Calculated properties

ZnSc2S4 (Fd-3m), on the r2SCAN structure | G0W0@r2SCAN, plus r2SCAN's shift by spin-orbit coupling | calculated E_gap 2.04 eV; vs experimental value: band gap = 2.1 eV (spinel)
Li2SiO3 (Cmc21), on the r2SCAN structure | PBEsol with ACBN0's U's | calculated E_gap 8.47 eV
Sr2(VO)3(SeO3)5 (Pnma, no. 62), geometry optimized at the r²SCAN+U level | r2SCANh | calculated E_gap 3.24 eV
RbAuCl4 (C2/c, no. 15), cell and ions relaxed in r2SCAN+rVV10 | B3LYP | calculated E_gap 3.50 eV; vs experimental value: optical gap = 2.37 eV (layered ABX4 type, monoclinic, powder absorption spectroscopy)
AgCd2GaS4 (Pmn21) | HSEsol | calculated E_gap 2.16 eV; vs experimental value: optical gap = 2.15 eV (orthorhombic, 300 K)
trigonal SbI3, cell and ions relaxed in r2SCAN+rVV10 | PBE0 | calculated E_gap 3.25 eV; vs experimental value: band gap = 2.3 eV
Cs3Cu2I5 (Pnma, no. 62), cell and ions relaxed in r2SCAN+rVV10 | HSE06 with spin-orbit coupling | calculated E_gap 3.68 eV; vs experimental value: band gap = 3.8 eV (single crystal)
tetragonal scheelite BiVO4 (I41/a, no. 88), r²SCAN-relaxed geometry | LAK | calculated E_gap 2.59 eV
AgBiP2S6 (P-1, no. 2), cell and ions relaxed in r2SCAN+rVV10 | G0W0@r2SCAN | calculated E_gap 2.11 eV; vs experimental value: band gap = 1.7 eV (powder, 295 K, diffuse reflectance)
cubic Cs2AgBiBr6, cell and ions relaxed in r2SCAN+rVV10 | an optimally tuned hybrid with spin-orbit coupling | calculated E_gap 2.62 eV; vs experimental value: band gap = 2.1 eV (cubic double perovskite (elpasolite), powder, diffuse reflectance UV-vis)
spinel Tm2CdS4 | HSEsol (remark: 4f levels left out) | calculated E_gap 1.99 eV; vs experimental value: band gap = 2.4 eV (spinel)
CdSiP2 (I-42d, no. 122), r²SCAN-relaxed geometry | G0W0@PBE | calculated E_gap 1.99 eV; vs experimental value: band gap = 2.2 eV